At the GGA-PBEsol level, tetragonal BiAsS4 (I41/a) shows a mean atomic volume of 22.4 Å³ per atom. At the PET-OMat-S+D3(BJ) (machine-learned potential) level, rhombohedral Bi3SbTe6 (R3m) (-1% isotropic strain within the (001) plane) shows a mean atomic volume of 33.1 Å³ per atom. At the PET-OMAD-S (machine-learned potential) level, trigonal NbSiC2 (P-3m1) shows a mean atomic volume of 11.7 Å³ per atom. At the MACE-MPA-0 (machine-learned potential) level, orthorhombic CaPdOS (Pmmm) shows a mean atomic volume of 17.5 Å³ per atom. According to LDA+U, trigonal MgSn2O3 (P3m1) has a mean atomic volume of 15.4 Å³ per atom. According to rigid-ion Morse (force field), orthorhombic aluminum(III) oxide (Pna21) has a mean atomic volume of 8.7 Å³ per atom. Experimentally, Al2O3 (Pna21) has a volume of 9.03 Å³/atom (diffraction). According to PET-OMat-S (machine-learned potential), thortveitite-type In2Ge2O7 (C2/m) (+2% uniaxial strain along [010]) has a mean atomic volume of 13.6 Å³ per atom. As measured, unstrained In2Ge2O7 (C2/m) has a volume of 12.54 Å³/atom (diffraction). According to GGA-PBE, PtCoGeSi (Pmc21) has a mean atomic volume of 14.3 Å³ per atom. At the PBE+D3(BJ) level, hexagonal Mo3ReS8 (P-6m2) (at 0.5 gigapascals) shows a mean atomic volume of 17.0 Å³ per atom. According to MACE-MPA-0 (machine-learned potential), orthorhombic Zn2CdTe3 (Cmc21) has a mean atomic volume of 32.0 Å³ per atom. At the GGA-PBE level, cubic Ba2TiNbO6 (Fm-3m) shows a mean atomic volume of 13.6 Å³ per atom. According to PET-MAD-S 1.6+D3(BJ) (machine-learned potential), orthorhombic W3MoS6Se2 (Imm2) has a mean atomic volume of 18.6 Å³ per atom. According to LDA, monoclinic HgZn5Te6 (Pm) has a mean atomic volume of 29.0 Å³ per atom. According to GGA-PBE, orthorhombic TbMn2GaAl2 (Cmcm) has a mean atomic volume of 17.3 Å³ per atom. At the GGA-PBE level, orthorhombic Cu6ZnBi (Pmm2) (-1% isotropic strain within the (010) plane) shows a mean atomic volume of 14.5 Å³ per atom. According to LDA, monoclinic PdSe2O5 (C2/c) (-3% isotropic strain within the (010) plane) has a mean atomic volume of 12.5 Å³ per atom. In the lab, unstrained PdSe2O5 (C2/c) shows a volume of 14.49 Å³/atom (193 K, diffraction). At the r²SCAN level, tetragonal Li2BaTa2O7 (I4/mmm) (uniaxial [110] strain of +0.75%) shows a mean atomic volume of 12.1 Å³ per atom. According to optB88-vdW, TiMoS4 (P-6m2) (at 0.5 GPa) has a mean atomic volume of 18.7 Å³ per atom. At the MACE-MPA-0 (machine-learned potential) level, monoclinic aluminium orthophosphate (P21) (+1.5% isotropic strain within the (010) plane) shows a mean atomic volume of 16.8 Å³ per atom. When unstrained AlPO4 (P3221) is measured, the volume is 12.88 Å³/atom (298 K, diffraction). According to WC, In3AlP4 (P-43m) (+2.4% biaxial strain in the (001) plane) has a mean atomic volume of 24.4 Å³ per atom. At the r²SCAN level, Sc4Al3N7 (R-3m) (-4.5% biaxial strain in the (0001) plane) shows a mean atomic volume of 9.3 Å³ per atom. According to GGA-PBE, trigonal carborundum (P3m1) has a mean atomic volume of 10.5 Å³ per atom. When SiC (R3m) is measured, the volume is 10.34 Å³/atom (diffraction). According to GGA-PBEsol, GaAlAs2 (P-4m2) (-1.5% biaxial strain in the (001) plane) has a mean atomic volume of 22.4 Å³ per atom. At the r²SCAN level, orthorhombic NbWMoSi6 (Imm2) (at 2 gigapascals) shows a mean atomic volume of 13.7 Å³ per atom. At the LDA level, β-titanium (at 5 gigapascals) shows a mean atomic volume of 15.3 Å³ per atom. Measurements on Ti (Im-3m) at ambient pressure find a volume of 17.68 Å³/atom (298 K, diffraction). According to SevenNet-0 (machine-learned potential), trigonal FeNiTe2 (P-3m1) has a mean atomic volume of 18.2 Å³ per atom. At the rSCAN level, trigonal Ge5Si (P3m1) shows a mean atomic volume of 22.4 Å³ per atom. According to GGA-PBE, hexagonal MoRu (P-6m2) (-1.2% isotropic strain within the (0001) plane) has a mean atomic volume of 14.6 Å³ per atom. According to PW91, Sr2H2ClBr (P4mm) has a mean atomic volume of 21.1 Å³ per atom. At the GGA-PBE level, cubic AuCu (Pm-3m) shows a mean atomic volume of 15.0 Å³ per atom. As measured, AuCu (P4/mmm) has a volume of 14.39 Å³/atom (diffraction). According to PET-OMat-S (machine-learned potential), rhombohedral CdZnSeTe (R3m) (-2.4% isotropic strain within the (10-10) plane) has a mean atomic volume of 28.9 Å³ per atom. At the PBE+U level, trigonal Sr3MnSi5O14 (P321) shows a mean atomic volume of 13.1 Å³ per atom.